PET-MAD-S 1.6 (machine-learned potential) gives Mg₄Pb₆S₅Se₄Te (Pm, monoclinic) a lowest zone-centre optic mode frequency (negative when imaginary) of 30.58 cm-1.
r²SCAN predicts that intermetallic MnFe₂Ni (P4/mmm, tetragonal) (-0.8% biaxial strain in the (001) plane) has a magnetic moment of 2.46 Bohr magnetons per atom.
GGA-PBEsol gives hafnium tantalum nitride (HfTa₂N) (P4/nmm, tetragonal) a formation energy per atom of -0.90 eV atom⁻¹.
DFT-LDA predicts that magnesium palladium oxide (Mg₂PdO₄) (Cmmm, orthorhombic) has a hole conductivity effective mass (directional harmonic mean) of 1.836 m₀.
HSE gives lutetium silicide (LuSi₂) (I4₁/amd, tetragonal) a calculated band gap of 0.00 eV.
GGA-PBEsol predicts that Co2Sn3 (P63/mmc) has a volume of 18.0 Å3/atom.
GGA-PBEsol predicts that A-La₂O₃ (+2% biaxial strain in the (11-20) plane, other dimensions held) (remark: without LO-TO splitting) has a highest phonon wavenumber at q = 0 (without LO–TO splitting) of 424 cm-1. Measurements on unstrained La2O3 (P-3m1) find a highest zone-centre phonon of 408 cm⁻¹ (single crystal, Raman spectroscopy).
HSE predicts that Ba₂Ni₃O₂Sb₂ (I4/mmm, tetragonal) has a calculated band gap of 0.00 eV.
GGA-PBEsol predicts that Eu₂N₂O₂Si (P3̄m1, trigonal) (at 2 GPa) has a density of states within about 0.2 eV of the Fermi energy of 1.451 states/eV per atom, a spin polarisation near the Fermi level of 99.65 % and a maximum local spin moment of 6.010 μ_B.
r²SCAN gives Co₂FeGa₂Ir₂Zn (Imma, orthorhombic) a calculated band gap of 0.00 eV.
rev-vdW-DF2 gives SbCl5 (P63/mmc) (remark: doubtful) a hole conductivity effective mass (directional harmonic mean) of 3.849 m₀.
r²SCAN gives CdGaSSb (R3m, rhombohedral) (-1.5% biaxial strain in the (11-20) plane) a cell length a of 4.225 Å, a unit-cell edge length c of 20.44 Å, a density of 5.228 g/cc, an average distance from each atom to its closest neighbor of 2.458 Å, a minimum distance from Sb to its nearest neighbors of 2.594 Å and a maximum first-shell Sb–neighbour separation r_max of 2.763 Å.
HSEsol predicts that titanium vanadium oxide (TiVO₄) (Pmc2₁, orthorhombic) (remark: doubtful) has a calculated band gap of 2.54 eV.
rev-vdW-DF2 predicts that I₂OS (P2₁/m, monoclinic) (on the lattice of SOBr2) has a calculated smallest valence-to-conduction band gap at the same k-point of 0.735 eV.
r2SCAN+SOC gives Sc2TaC2 (C2/c) a volume of 14.5 Å3/atom.
rigid-ion Morse (force field) gives rutile GeO₂ (P4₂/mnm, tetragonal) (-0.5% uniaxial strain along [100]) a volume of 9.4 Å3/atom. Measurements on unstrained GeO2 (P42/mnm) find a volume of 9.20 Å³/atom (diffraction).
PBEsol+DMFT gives palladium tantalum oxide (PdTa₂O₆) (P4₂/mnm, tetragonal) (on the lattice of NiTa2O6) a largest lasting magnetic moment of any d shell in the paramagnetic regime of 1.535 μ_B and a largest instantaneous d-shell magnetic moment of 1.671 μ_B.
r²SCAN gives magnesium tin selenide (Mg₂SnSe₄) (Fd3̄m, cubic) (+0.8% biaxial strain in the (001) plane) a volume of 24.9 Å3/atom.
r²SCAN gives RhNi2Cu2Al5 (P4mm) (-1% biaxial strain in the (001) plane) (remark: doubtful) a strain energy per atom of 1.432 meV atom⁻¹.
HSE06+D3 gives rhombohedral Bi₂Se₃ a calculated band gap of 0.92 eV. As measured, it has a band gap of 0.27 eV (tetradymite, 298 K).
HISS gives intermetallic Hf₂FeCo₃ (P6₃/mmc, hexagonal) a calculated band gap of 0.00 eV.
PET-OMat-S (machine-learned potential) predicts that intermetallic Pd₄Zn₅ (I4/mmm, tetragonal) has a volume of 14.8 Å3/atom.
HSE gives intermetallic FePt₄Zn (P4/mmm, tetragonal) (-4.5% biaxial strain in the (001) plane, other dimensions held) a magnetic moment of 0.64 Bohr magnetons per atom.
BEEF-vdW predicts that palladium manganese nickel sulfide (Pd₆MnNiS₈) (P2/m, monoclinic) has a magnetic moment of 0.23 Bohr magnetons per atom.